DFT results

Ta$_{10}$Nb(001) surface (C2/m, no. 12), d$_{slab}$ = 14.2 Å
functional: r²SCAN
electronic density of states near the Fermi level (within about 0.2 eV): 1.129 states/eV per atom

D019 Fe3Ge (P63/mmc)
functional: r²SCAN
electronic density of states near the Fermi level (within about 0.2 eV): 0.522 states/eV per atom
DOS spin polarization near E$_{F}$: -24.38 %
largest single-site spin moment (m$_{max}$): 2.670 μB
measured: ordered moment = 2 μB (hexagonal kagome, Mn3Sn type, for Fe)

MgSc$_{4}$Zr(101) surface (P4/mmm, no. 123), d$_{slab}$ = 12.4 Å
functional: PBEsol
electronic density of states near the Fermi level (within about 0.2 eV): 1.581 states/eV per atom

AuAg$_{5}$Zn$_{6}$(100) surface (C2/m, no. 12), d$_{slab}$ = 6.8 Å
functional: PBEsol
remark: doubtful: the k-mesh, or the interpolation on it, may be too coarse
electronic density of states near the Fermi level (within about 0.2 eV): 0.392 states/eV per atom

UAsTe (P4/nmm), (100) surface, 6.1 Å film
functional: LDA
electronic density of states near the Fermi level (within about 0.2 eV): 2.863 states/eV per atom
DOS spin polarization near E$_{F}$: 97.32 %
largest single-site spin moment (m$_{max}$): 2.188 μB

RbWCl6 (R-3m)
functional: r²SCAN
electronic density of states near the Fermi level (within about 0.2 eV): 1.325 states/eV per atom

RuAl$_{8}$(100) surface (I4/mmm, no. 139), d$_{slab}$ = 12.6 Å
functional: PBEsol
electronic density of states near the Fermi level (within about 0.2 eV): 0.423 states/eV per atom

Ba$_{2}$Ca$_{3}$Ag$_{2}$(110) surface (C2/m, no. 12), d$_{slab}$ = 8.4 Å
functional: r²SCAN+SOC
electronic density of states near the Fermi level (within about 0.2 eV): 0.964 states/eV per atom

LaPdZn$_{2}$Si (Imm2, no. 44)
functional: MGGAC
electronic density of states near the Fermi level (within about 0.2 eV): 0.456 states/eV per atom

Nb4Mn5Al (P4/mmm), (110) surface, 6.4 Å film
functional: HSE06
electronic density of states near the Fermi level (within about 0.2 eV): 0.446 states/eV per atom
DOS spin polarization near E$_{F}$: -11.96 %
largest single-site spin moment (m$_{max}$): 3.641 μB

Nb$_{5}$W$_{4}$(110) surface (I4/mmm, no. 139), d$_{slab}$ = 13.7 Å
functional: HSE06
electronic density of states near the Fermi level (within about 0.2 eV): 0.735 states/eV per atom

V$_{2}$Mo$_{3}$Cr$_{4}$(10$\bar{1}$0) surface (P$\bar{3}$m1, no. 164), d$_{slab}$ = 14.5 Å
functional: HSEsol
electronic density of states near the Fermi level (within about 0.2 eV): 0.437 states/eV per atom

CaSc$_{4}$Zn$_{5}$(110) surface (P4/mmm, no. 123), d$_{slab}$ = 9.5 Å
functional: LDA
electronic density of states near the Fermi level (within about 0.2 eV): 1.010 states/eV per atom

Y$_{4}$Al$_{2}$O(100) surface (I4/mmm, no. 139), d$_{slab}$ = 11.4 Å
functional: r²SCAN
electronic density of states near the Fermi level (within about 0.2 eV): 0.736 states/eV per atom

Ir$_{3}$Zn$_{2}$(10$\bar{1}$1) surface (R$\bar{3}$m, no. 166), d$_{slab}$ = 7.1 Å
functional: SOGGA
electronic density of states near the Fermi level (within about 0.2 eV): 0.939 states/eV per atom

RhPd5 (Cmmm), (010) surface, 11.6 Å film
functional: WC
electronic density of states near the Fermi level (within about 0.2 eV): 2.085 states/eV per atom

Fe2Rh6B (Fm-3m), (111) surface, 8.9 Å film
functional: PBEsol
electronic density of states near the Fermi level (within about 0.2 eV): 0.800 states/eV per atom
DOS spin polarization near E$_{F}$: 10.13 %
largest single-site spin moment (m$_{max}$): 3.314 μB

trititanium aluminide (Ti$_{3}$Al) (Pmmn, no. 59)
functional: HSEsol
electronic density of states near the Fermi level (within about 0.2 eV): 0.479 states/eV per atom

Mo6Ag (Fmmm), (100) surface, 7.8 Å film
functional: PBEsol
electronic density of states near the Fermi level (within about 0.2 eV): 0.909 states/eV per atom

Cu$_{8}$Al$_{3}$(100) surface (C2/m, no. 12), d$_{slab}$ = 4.0 Å
functional: vdW-DF3-opt2
remark: doubtful
electronic density of states near the Fermi level (within about 0.2 eV): 0.420 states/eV per atom

Cs$_{2}$TaF$_{2}$Br$_{4}$(110) surface (C2/m, no. 12), d$_{slab}$ = 6.1 Å
functional: BEEF-vdW
electronic density of states near the Fermi level (within about 0.2 eV): 0.586 states/eV per atom

Zr$_{2}$GaC(11$\bar{2}$0) surface (R3m, no. 160), d$_{slab}$ = 4.9 Å
functional: HSE06
electronic density of states near the Fermi level (within about 0.2 eV): 0.468 states/eV per atom

Pd$_{3}$Au$_{2}$In$_{2}$Sn(11$\bar{2}$0) surface (R3m, no. 160), d$_{slab}$ = 8.8 Å
functional: HSE06
remark: doubtful: the cells may differ in a second way, such as a distortion that only some of them made, so their differences needn't come from the stated change
electronic density of states near the Fermi level (within about 0.2 eV): 0.334 states/eV per atom

Au$_{7}$Zn$_{2}$Ga$_{2}$(010) surface (Imm2, no. 44), d$_{slab}$ = 12.4 Å
functional: HSE06
remark: doubtful
electronic density of states near the Fermi level (within about 0.2 eV): 0.215 states/eV per atom